DFT results

| Formula | Space group | Case | Method | Ionization energy [eV] | measured |
|---|---|---|---|---|---|
| rutile TiO2 | P42/mnm | (110) surface, 6.5 Å film | r2SCAN meta-GGA | 7.8 | ionisation energy 8 eV ((110) face) |
| monoclinic CdV2O6 (cadmium metavanadate) | C2/m, no. 12 | (010)-oriented surface, film 7.2 angstroms in thickness | PBE+D2 | 7.4 | - |
| α-SnS | Pnma | (110) surface, 7.6 Å film | MS2 | 5.2 | SnS (Pnma): ionisation energy 4.71 eV (single crystal, 300 K, XPS) |
| orthorhombic Mg2SnO4 (magnesium orthostannate) | Pbam, no. 55 | (100)-oriented surface, film 7.8 angstroms in thickness | PBE+D3 | 6.5 | - |
| hexagonal sodium antimonide(0001) | P63/mmc, no. 194 | film 4.7 angstroms in thickness | DFT (PBE) | 2.8 | Na3Sb (P63/mmc): ionisation energy 3.1 eV (film, photoelectric threshold energy, photoemission threshold) |
| monoclinic ZnSiS3(010) | Cc, no. 9 | film 22.2 angstroms in thickness | DFT (PBE) | 6.0 | - |
| tetragonal Mg4ZnO5(110) | I4/mmm, no. 139 | film 4.2 angstroms in thickness | revPBE+D3(BJ) | 4.7 | - |
| MoSe2 (molybdenum diselenide) | - | sheet | PW91 | 5.4 | - |